Computed values

DFT (LDA) run on Mo2SSeTe2 (R3m) finished: hole mass (harmonic mean over directions) = 0.948 m_e, shear modulus (Hill average) = 38.71 GPa, Young's modulus (Hill average) = 93.99 GPa, elastic constant C11 = 177.4 GPa, elastic constant C12 = 44.98 GPa
DFT (LDA) run on Pb2GaNbO6 (I4/m, No. 87) finished: formation energy = -2.23 eV per atom
DFT (PBEsol) run on Cs2NaInBr4 (P2/m, No. 10), with the lattice vectors of Cs2NaInI4 finished: lowest optical phonon at the zone centre (negative if imaginary) = -53.24 cm⁻¹, mean electronic relative permittivity = 2.988, long-wavelength refractive index (mean over directions) = 1.729
PET-OMAD-S (machine-learned potential) run on Lu3TlC (Pm-3m, No. 221) finished: bulk modulus = 87 GPa
DFT (PBEsol) run on ordered In0.5Ga0.5N (P-4m2, No. 115), -1% equibiaxial strain in (100) finished: volume = 13.2 Å³ per atom
DFT (r2SCAN) run on MgAg2Zn (P4/mmm) finished: density = 7.627 g/cm³, mean distance to the nearest neighbour = 2.792 Å, lattice constant a = 4.391 Å, lattice constant c = 3.448 Å, mean distance from the Ag site to its 12 nearest neighbours = 2.896 Å
DFT (LDA) run on Hf2GaSb3 (P-4m2, No. 115) finished: volume = 21.2 Å³ per atom
MACE-MPA-0 (machine-learned potential) run on Mg2Sc2N2SO (I4/mmm) finished: shear modulus (Hill average) = 112.2 GPa, Young's modulus (Hill average) = 273.7 GPa, highest zone-centre vibration of the computed cell = 518.6 cm⁻¹, Poisson's ratio (Hill average) = 0.220, longitudinal speed of sound in a polycrystal = 9.262 km/s, transverse speed of sound in a polycrystal = 5.549 km/s
hybrid DFT (HSE06) run on Fe2RuIn3 (P4/mmm, No. 123) (remark: doubtful) finished: formation energy = 0.11 eV per atom
DFT (PBEsol) run on Ba2Mg2O2SeTe (P3m1) finished: lowest optical phonon at the zone centre (negative if imaginary) = 47.90 cm⁻¹, mean electronic relative permittivity = 4.774, long-wavelength refractive index (mean over directions) = 2.185, birefringence (extraordinary less ordinary index) = -0.140
DFT (r2SCAN) run on Sr2NaO2Br (R-3m, No. 166) finished: volume = 23.7 Å³ per atom
DFT (PBEsol) run on VMo2 (I4/mmm, No. 139) finished: density of states within about 0.2 eV of the Fermi level = 0.533 states/eV per atom, mean Fermi velocity = 6.765 10⁵ m/s
rev-vdW-DF2 run on Y2Pt3PdGa2 (P3m1, No. 156) finished: calculated band gap = 0.00 eV
HISS run on LiAgGa2S4 (I-42m, No. 121), +2.4% equibiaxial strain in (001) finished: calculated smallest direct gap = 2.974 eV, energy relative to the unstrained cell = 7.032 meV/atom, mean in-plane stress, positive in tension = 2.237 GPa
r²SCAN+D3(BJ) run on P (Amm2, No. 38), +1% equibiaxial strain in (001) finished: energy relative to the unstrained cell = 1.481 meV/atom, mean in-plane stress, positive in tension = 1.157 GPa
SevenNet-0 (machine-learned potential) run on MnGa4 (Pnnm, No. 58) (remark: not the ground state; without LO-TO splitting) finished: highest zone-center phonon frequency = 228 cm⁻¹
WC run on Ta2VGe6 (C222, No. 21) finished: calculated band gap = 0.00 eV
hybrid DFT (HSE06) run on GeSi3 (I-42d), +3% uniaxial strain along [100] finished: lattice constant c = 10.90 Å, density = 3.097 g/cm³, mean distance to the nearest neighbour = 2.380 Å, shortest distance from Ge to its first shell of neighbours = 2.415 Å, longest distance from Ge to its first shell of neighbours = 2.415 Å, mean transverse strain = -0.751 %
hybrid DFT (HSE06) run on Ni2CuIn (P4/mmm, No. 123) (remark: without LO-TO splitting) finished: highest zone-center phonon frequency = 237 cm⁻¹
rVV10 run on ordered Zn0.5Cd0.5N2F2 (C2/m, No. 12) (remark: doubtful: the cell isn't fully relaxed) finished: bulk modulus = 24 GPa
PBEsol+SOC run on hexagonal close-packed Ir (remark: without LO-TO splitting) finished: highest zone-center phonon frequency = 203 cm⁻¹
DFT (LDA) run on MgZn5Te6 (P3m1, No. 156) finished: hole mass (harmonic mean over directions) = 0.265 m_e
DFT (LDA) run on CdGeBi2 (I-42d) finished: volume = 33.0 Å³ per atom
TASK run on LiYSSe (R3m, No. 160) finished: calculated smallest direct gap = 4.014 eV
SOGGA run on LaYAuZn (F-43m, No. 216) finished: bulk modulus = 72 GPa
hybrid DFT (HSE06) run on SrLaAg2Si2 (P-3m1, No. 164) (remark: without LO-TO splitting) finished: highest zone-center phonon frequency = 264 cm⁻¹
DFT (LDA) run on NbSnS2Se2 (P-6m2, No. 187) finished: density of states within about 0.2 eV of the Fermi level = 0.596 states/eV per atom
MEAM (force field) run on B19 VPt (remark: without LO-TO splitting) finished: highest zone-center phonon frequency = 334 cm⁻¹
DFT (PBEsol) run on AuLiF6 (R-3, No. 148) finished: lowest optical phonon at the zone centre (negative if imaginary) = 106.4 cm⁻¹
WC run on Pt4I5Br3 (P1) (remark: doubtful: it includes the strain energy of another functional's geometry) finished: formation energy = -0.31 eV per atom
hybrid DFT (HSE06) run on Mg4ZnS5 (I-4m2) finished: calculated band gap = 4.15 eV
DFT (r2SCAN) run on CaMn2Ge2 (Fmmm, No. 69) finished: volume = 19.3 Å³ per atom [lab value: CaMn2Ge2 (I4/mmm): volume = 18.92 Å³/atom (diffraction)]